FePdF6 (R-3) by r2SCAN+U → nearest neighbours (Fe–F) 1.94 Å, nearest neighbours (Pd–F) 2.02 Å
monoclinic C₃H₉Cl₄SSb (C2/c) by r2SCAN+rVV10 → volume 14.2 Å³/atom [lab value: volume 14.96 Å³/atom (293 K, diffraction)]
monoclinic CrSrF₅ (C2/c) by r2SCAN+U → distance to the next valence band of its spin 0.10 eV
triclinic CuY₆Br₁₀ (P1̄) by r2SCAN+rVV10 → mean Bader basin volume (Y) 16.4 Å³, mean Bader basin volume (Cu) 32.6 Å³, mean Bader basin volume (Br) 37.4 Å³
tetragonal K₂SbF₆ (P4₂/mnm) by DFT-r2SCAN → formation energy -2.70 eV/atom
HfTi3 (P63/mmc) by DFT-r2SCAN → plasma frequency 3.60 eV, rms Fermi velocity 3.30 ×10⁵ m/s, resistivity times mean free path 13.3 ×10⁻¹⁶ Ω m²
tetragonal GaAu₅Sb (P4/mmm) by DFT-r2SCAN → states at Fermi level with spin-orbit coupling 0.31 per eV per atom
orthorhombic Rh₅Zr₃ (Cmmm) by DFT-r2SCAN → mean Bader charge (Zr) 1.68 e, mean Bader charge (Rh) -1.01 e
PtCu5Au4 (P4/mmm) by DFT-r2SCAN → states at the Fermi level 0.29 per eV per atom
trigonal Pd₂BiTe₃ (P3̄m1) by r2SCAN+rVV10 → formation energy -0.33 eV/atom
BaRhGe2 (Cmcm) by DFT-r2SCAN → absorption of a small sphere in water (400 to 700 nm) 23 μm²/μm³, absorption of a small sphere in water (700 to 1350 nm) 7.5 μm²/μm³
orthorhombic Ti₆SiN₄ (Cmcm) by DFT-r2SCAN → resistivity times mean free path along worst axis 18.4 ×10⁻¹⁶ Ω m²
NaClO4·2H2O (P-1) by r2SCAN+rVV10 → quadrupole coupling size (Cl) 1.23 MHz, highest NQR line (Cl) 0.673 MHz
Li4SmY3Te8 (R-3m) by r2SCAN+rVV10 shifted to the HSE06 gap → refractive index at long wavelengths 2.76, electronic permittivity 7.63, refractive index at 589 nm 3.16, birefringence at long wavelengths 0.119, birefringence at 589 nm 0.242, onset of direct absorption at 1 per μm 2.73 eV
trigonal Nb₆ZnTe₈ (P3̄) by DFT-r2SCAN → mean Bader basin volume (Zn) 28.1 Å³, mean Bader basin volume (Nb) 16.1 Å³, mean Bader basin volume (Te) 30.4 Å³
monoclinic Mo₂ZrScC₃ (Cm) by DFT-r2SCAN → resistivity times mean free path along worst axis 20.4 ×10⁻¹⁶ Ω m²